BaCrH3 in Pm-3m | DFT-r2SCAN | E<sub>form</sub>: -0.30 eV per atom
Y3Tl4Ge in I4/mcm | DFT-r2SCAN | E<sub>form</sub>: -0.49 eV per atom
KAg<sub>4</sub>GaSe<sub>4</sub> in P-42m | DFT-r2SCAN | E<sub>form</sub>: -0.46 eV per atom
LuSeF in P4/nmm | DFT-r2SCAN | E<sub>form</sub>: -3.04 eV per atom
CsRbAu2Cd in Imm2 | DFT-PBE | E<sub>form</sub>: -0.23 eV per atom
In2IBr in Fm-3m | r2SCAN+rVV10 | E<sub>form</sub>: -0.57 eV per atom
Ru<sub>3</sub>AlC in Pm-3m | DFT-r2SCAN | E<sub>form</sub>: -0.09 eV per atom
BiCdO<sub>2</sub>(IO<sub>3</sub>) in Aem2 | r2SCAN+D4 | E<sub>form</sub>: -0.76 eV per atom
double perovskite Ba<sub>2</sub>CdTeO<sub>6</sub> | r2SCAN+rVV10 | E<sub>form</sub>: -2.25 eV per atom
LaZnSb<sub>2</sub> in P4/nmm | r2SCAN+rVV10 | E<sub>form</sub>: -0.77 eV per atom
LaPO4 in I-42m | DFT-r2SCAN | E<sub>form</sub>: -3.24 eV per atom [experiment: LaPO4 (P21/c): formation enthalpy = -1994 kJ/mol (powder, 298 K, oxide melt solution calorimetry)]
Li<sub>2</sub>MgGeS<sub>4</sub> in P-42m | DFT-r2SCAN | E<sub>form</sub>: -1.13 eV per atom
Li2CeBr6 in P-31m | r2SCAN+rVV10 | E<sub>form</sub>: -1.73 eV per atom
AcCd<sub>3</sub>N<sub>3</sub> in P6<sub>3</sub>/mmc | DFT-HSE06 | E<sub>form</sub>: 0.03 eV per atom
1T-nickel ditelluride | r2SCAN+rVV10 | E<sub>form</sub>: -0.24 eV per atom [experiment: formation enthalpy = -21 kcal/mol (298 K)]
AcAlSi<sub>2</sub> in P-3m1 | DFT-r2SCAN | E<sub>form</sub>: -0.49 eV per atom
Ca<sub>3</sub>PbTi<sub>4</sub>O<sub>12</sub> in Pm | r2SCAN+rVV10 | E<sub>form</sub>: -3.27 eV per atom
Ba<sub>6</sub>AgInN<sub>2</sub> in Cm | DFT-r2SCAN | E<sub>form</sub>: -0.52 eV per atom
C15 CaRh<sub>2</sub> | r2SCAN+rVV10 | E<sub>form</sub>: -0.42 eV per atom
η-Cu<sub>2</sub>In in P6<sub>3</sub>/mmc | DFT-r2SCAN | E<sub>form</sub>: 0.06 eV per atom [experiment: formation enthalpy = -24 kJ/mol (η)]
Ca4NiAu in Pmc21 | DFT-r2SCAN | E<sub>form</sub>: -0.32 eV per atom
Nb<sub>2</sub>CN in R-3m | DFT-r2SCAN | E<sub>form</sub>: -0.88 eV per atom
NbC<sub>2</sub>O<sub>4</sub> in Amm2 | r2SCAN+rVV10 | E<sub>form</sub>: -1.62 eV per atom
BaGe<sub>5</sub> in P6/mmm | DFT-PBEsol | E<sub>form</sub>: -0.24 eV per atom